Calculated properties

compound, space group, system, method, remark, result, lab value
InAl4P2As3, I-4m2, -, hybrid DFT (HSE06), -, calculated E_g^dir 1.954 eV; hole effective mass m_h* harmonically averaged over directions 0.290 m0; G_VRH 42.89 GPa; polycrystalline Young's modulus (Hill) 108.7 GPa; elastic stiffness coefficient c11 143.9 GPa; elastic stiffness coefficient c12 31.93 GPa, -
rhombohedral Al3 As7 Ga3 In1, R3m, "-2.25% biaxial strain in (0001), no Poisson relaxation", DFT (r2SCAN), -, electron effective mass m* 0.09 m0, -
monoclinic Cu4 S1 Te5 Zr2, Cm, biaxially strained by +1.5% in the (001) plane, evGW@r2SCAN, -, calculated E_g^dir 0.912 eV, -
ScGaN2, P3m1, at 3 GPa, DFT (LDA), -, average volume per atom 12.3 Å3/atom, -
monoclinic Ca1 Hf1 O5 Si1, C2/c, -, hybrid DFT (HSE06), -, cell parameter a 6.767 Å; b lattice parameter 8.885 Å; lattice parameter c 7.378 Å; ρ 5.344 g/cm^3; average nearest-neighbor distance ⟨d_NN⟩ 1.797 Å; interaxial angle β in the conventional cell 113.8 °, -
orthorhombic C1 Ge2 Pb3, Imm2, under 6 GPa pressure, DFT (r2SCAN), -, cell parameter a 4.074 Å; b lattice parameter 12.39 Å; lattice parameter c 5.858 Å; ρ 8.746 g/cm^3; average nearest-neighbor distance ⟨d_NN⟩ 2.397 Å; avg. 1NN shell distance (Pb site) 2.304 Å, -
trigonal Mo1 Se7 Te1 W3, P3m1, -, rev-vdW-DF2, -, electron effective mass m* 0.64 m0, -
WSn3S7Te, Pm, -, r2SCAN+rVV10, -, average volume per atom 23.5 Å3/atom, -
hexagonal Cu2 Mg1 Y1, P6_3/mmc, under 10 GPa pressure, MGGAC, -, density of states N(E) averaged over approximately E_F ± 0.2 eV 0.686 states/eV per atom, -
Li4Sr4As3P, Pm, at 3 GPa, mBJ, -, hole effective mass m_h* harmonically averaged over directions 0.421 m0, -
orthorhombic Fe1 Mn2 Sn3, Cmmm, -, DFT (r2SCAN), "doubtful: the run may have ended in a false, metastable or unconverged electronic or spin state", orbital moment m_orb of the most strongly magnetic element 0.022 μB, -
Mg6Pd2AlGa, Pmm2, -, HSE12s, -, calculated energy gap 0.00 eV, -
orthorhombic In1 N1 V3, Cmcm, -, hybrid DFT (HSE06), -, formation energy per atom -0.54 eV/atom, -
Ta3W3Mo2, Immm, +1.2% uniaxial strain along [001], DFT (PBEsol), -, average volume per atom 16.3 Å3/atom, -
orthorhombic Ag1 C2 N3, Pnma, biaxially strained by +1.2% in the (100) plane, DFT (r2SCAN), doubtful, electron effective mass m* 0.74 m0, -
C6H6N2O2Te, P-1, at 0.5 GPa, r2SCAN+D4+SOC, -, calculated E_g^dir 2.349 eV, -
Ba2RhPdSn4, Amm2, -, DFT (r2SCAN), -, formation energy per atom -0.72 eV/atom, -
monoclinic Bi1 S4 Ta1, P2/m, -, r2SCAN+D3(BJ), -, B_0 36 GPa, -
orthorhombic Al1 Mg1 Ru1, Amm2, -, hybrid DFT (HSE06), -, formation energy per atom -0.40 eV/atom, -
orthorhombic Fe8 Mn1 Ni3, Pmmm, under 10 GPa pressure, DFT (PBEsol), -, density of states N(E) averaged over approximately E_F ± 0.4 eV 1.181 states/eV per atom; spin polarization around the Fermi energy -25.77 %; maximum spin magnetic moment on a single atom 2.719 μB, -
rhombohedral Cd1 La2 Mn1 O6, R-3, -, optPBE-vdW, -, average volume per atom 13.3 Å3/atom, -
tetragonal Ag1 Pb2 Pd1 Pt4, I4/mmm, -, OFR2, doubtful: it includes the strain energy of another functional's geometry, formation energy per atom -0.10 eV/atom, -
gamma-Ni, -, biaxially strained by +1.5% in the (110) plane, DFT (PBEsol), -, average volume per atom 10.6 Å3/atom, "unstrained Ni (Fm-3m): volume = 10.94 Å³/atom (293 K, diffraction)"
tetragonal C1 Si7, P-4m2, -, PET-OMAD-S (machine-learned potential), -, B_0 105 GPa, -